According to r²SCAN+U, NiO$_{24}$Ti$_{11}$ [Pmmm, no. 47] has a volume of 10.3 Å³/atom. According to r²SCAN+rVV10, GeSbTe [P3m1, no. 156] has a volume of 28.7 Å³/atom. According to r²SCAN+rVV10, Ac2TeSe [P4/mmm] has a volume of 30.9 Å³/atom. At the HSE06 hybrid DFT level, Zn6GaZrTiO4N5 [Cc] shows a volume of 12.4 Å³/atom. According to DFT (PBEsol), BCTaV [Cmcm, no. 63] has a volume of 10.0 Å³/atom. According to r2SCAN meta-GGA, Ca5In2Pb13 [P4/m] has a volume of 29.2 Å³/atom. According to HSE06 hybrid DFT, Ba$_{12}$HgO$_{18}$Pt$_{5}$ [P$\bar{1}$, no. 2] has a volume of 17.8 Å³/atom. At the r²SCAN+U level, Sm2MnAlO6 [P21/c] shows a volume of 11.1 Å³/atom. According to r2SCAN meta-GGA, Ga$_{6}$MoTi [P4/mmm, no. 123] has a volume of 15.1 Å³/atom. At the r²SCAN+rVV10 level, B$_{6}$ErHfHo [P6mm, no. 183] shows a volume of 11.0 Å³/atom. According to r2SCAN meta-GGA, Fe$_{3}$Sb$_{16}$V$_{17}$ [P2, no. 3] has a volume of 20.0 Å³/atom. At the DFT (PBEsol) level, TaW2 [I4/mmm] shows a volume of 16.2 Å³/atom. According to r2SCAN meta-GGA, MgP$_{4}$Si$_{2}$Zn [I$\bar{4}$, no. 82] has a volume of 19.9 Å³/atom. According to r2SCAN meta-GGA, NiP$_{6}$Pt$_{2}$ [P$\bar{3}$, no. 147] has a volume of 15.0 Å³/atom. At the r²SCANh level, H$_{10}$MgRb$_{2}$Si$_{2}$Zn$_{2}$ [P$\bar{1}$, no. 2] shows a volume of 15.6 Å³/atom. At the r2SCAN meta-GGA level, AlBeGa$_{4}$Ir$_{6}$ [C2/m, no. 12] shows a volume of 13.3 Å³/atom. According to r²SCAN+rVV10, Li2Sr4BiAsTe2 [Pmmn] has a volume of 30.6 Å³/atom. According to r2SCAN meta-GGA, CaFe$_{4}$P$_{2}$ [P4$_{2}$/mnm, no. 136] has a volume of 14.1 Å³/atom. According to r²SCAN+rVV10, Al$_{5}$BiMg$_{4}$Te$_{10}$ [P1, no. 1] has a volume of 32.3 Å³/atom. According to r2SCAN meta-GGA, ScAsO3 [Pnma] has a volume of 11.9 Å³/atom. According to rev-vdW-DF2, Bi$_{2}$Mo$_{5}$Ti$_{2}$ [I4/mmm, no. 139] has a volume of 18.9 Å³/atom. At the r2SCAN meta-GGA level, Sc$_{2}$SiTc$_{3}$ [P6$_{3}$/mmc, no. 194] shows a volume of 16.3 Å³/atom. According to r²SCAN+D4, GaTa52Se27 [P1] has a volume of 20.2 Å³/atom. According to r2SCAN meta-GGA, OsRuSi$_{4}$ [Cm, no. 8] has a volume of 14.0 Å³/atom. At the r²SCAN+rVV10 level, B$_{2}$BaGeO$_{6}$ [I4/m, no. 87] shows a volume of 11.2 Å³/atom. At the r2SCAN meta-GGA level, GeNaS$_{2}$ [P$\bar{1}$, no. 2] shows a volume of 24.6 Å³/atom. According to r2SCAN meta-GGA, B$_{4}$CdO$_{7}$ [Pmn2$_{1}$, no. 31] has a volume of 8.1 Å³/atom. In the lab, B4CdO7 (Pbca) shows a volume of 10.55 Å³/atom (diffraction). At the r²SCAN+U level, Ba$_{4}$Fe$_{4}$O$_{32}$PS$_{7}$ [P1, no. 1] shows a volume of 13.6 Å³/atom. According to r2SCAN meta-GGA, Bi$_{2}$OSr$_{4}$ [I4/mmm, no. 139] has a volume of 31.6 Å³/atom. At the r²SCAN+rVV10 level, BaCu2O2 [I41/amd] shows a volume of 16.2 Å³/atom. As measured, it has a volume of 16.48 Å³/atom (diffraction). At the r²SCAN+rVV10 level, HfMgSe$_{3}$ [Fddd, no. 70] shows a volume of 23.7 Å³/atom. According to r²SCAN+rVV10, Rh$_{2}$Te$_{2}$Y$_{5}$ [Cmce, no. 64] has a volume of 25.8 Å³/atom.